Calculated properties

| Formula | Space group | System | Functional | Cell volume per atom [Å^3/atom] | experiment |
|---|---|---|---|---|---|
| HoMgCu3Ag | R3m | no spin | DFT (r2SCAN) | 16.4 | - |
| vysotskite (PdS) | No. 84 | - | r2SCAN+rVV10 | 17.2 | volume 17.08 Å³/atom (diffraction) |
| LuBi2O4F | I-4m2 | - | hybrid DFT (HSE06) | 16.2 | - |
| kalsilite KAlSiO₄ | No. 159 | - | DFT (r2SCAN) | 14.4 | volume 14.32 Å³/atom (diffraction) |
| CaIrO₄ | No. 14 | - | DFT (r2SCAN) | 12.6 | - |
| Rb₃Au₃Sb₂ | No. 166 | - | DFT (r2SCAN) | 33.6 | volume 32.49 Å³/atom (diffraction) |
| LaNi4Mn3O12 | Im-3 | - | DFT (r2SCAN) | 9.7 | - |
| Na₃Bi | No. 225 | - | DFT (r2SCAN) | 27.5 | - |
| Sc₂CS | No. 194 | - | r2SCAN+rVV10 | 15.2 | - |
| ZrP₂S₆ | No. 84 | - | DFT-PBE | 25.3 | - |
| TlCdI₃ | No. 62 | - | DFT-PBE | 39.7 | - |
| Sr₂InIrO₆ | No. 12 | - | DFT (r2SCAN) | 13.1 | - |
| LuCd₂NbO₆ | No. 146 | - | r2SCANh | 12.8 | - |
| SrNiSn₃ | No. 107 | - | DFT (r2SCAN) | 24.5 | volume 24.44 Å³/atom (diffraction) |
| cubic Laves phase LuAl₂ | No. 227 | - | DFT (r2SCAN) | 19.0 | - |
| CsCr₂As₂ | No. 139 | - | DFT (r2SCAN) | 27.4 | - |
| ordered Na₀.₅Li₁.₅SO₄ | No. 1 | - | hybrid DFT (HSE06) | 12.4 | - |
| Bi2CuO2Br3 | P-42m | - | vdW-DF3-opt2 | 21.4 | - |
| Ba₄PI₄F | No. 23 | - | r2SCAN+rVV10 | 40.5 | - |
| Li₅Ti₃O₈ | No. 22 | - | r2SCAN+U | 8.9 | - |
| BaEu₂NiO₅ | No. 71 | - | r2SCAN+U | 14.2 | volume 14.24 Å³/atom (diffraction) |
| Y2Se3 | Fddd | - | DFT-PBE | 29.3 | - |
| B20 RhSi | - | - | DFT-PBE | 13.1 | RhSi (P21/c): volume 13.04 Å³/atom (diffraction) |
| KF·2H₂O | No. 99 | - | r2SCAN+rVV10 | 9.7 | - |